Simulation summary

* CuGeAsSe [R3m]: vdW-DF2 theoretical band gap 0.00 eV
* CaCoSb2 [P4/nmm]: HISS theoretical band gap 0.00 eV
* Pt₃O₄ [Pm3̄n]: HSE theoretical band gap 0.00 eV
* ScNbO₄ [C2/c]: HSE theoretical band gap 4.98 eV; vs measured: ScNbO4 (monoclinic wolframite-type, P2/c): band gap 4.8 eV (powder, UV-vis diffuse reflectance)
* Sc₃Zr [P6̄m2], (112̄0) facet, 6.5 Å thin film: HSE theoretical band gap 0.00 eV
* Cd₃HgMg₄S₂Se₆ [Cm]: r²SCAN theoretical band gap 1.32 eV
* HfTaB₄ [P6/mmm], (112̄0) facet, 9.3 Å thin film: GGA-PBEsol theoretical band gap 0.00 eV
* RhSbSe4 [C2/m], sheet, 4 layers: HISS+SOC theoretical band gap 1.06 eV
* rhombohedral Bi₂Te₃, atomically thin sheet, 2-layer: HSE theoretical band gap 1.03 eV; vs measured: Bi2Te3 (rhombohedral tetradymite, R-3m): band gap 0.14 eV (film, 10 layers, 300 K, ARPES)
* VIr₂Te₃Se₃ [Cm]: GGA-PBEsol theoretical band gap 0.00 eV
* VHf₃NbC₅ [Imm2], (010) facet, 4.5 Å thin film: HSE theoretical band gap 0.00 eV
* TiTaMoAl [P4mm]: HSE theoretical band gap 0.00 eV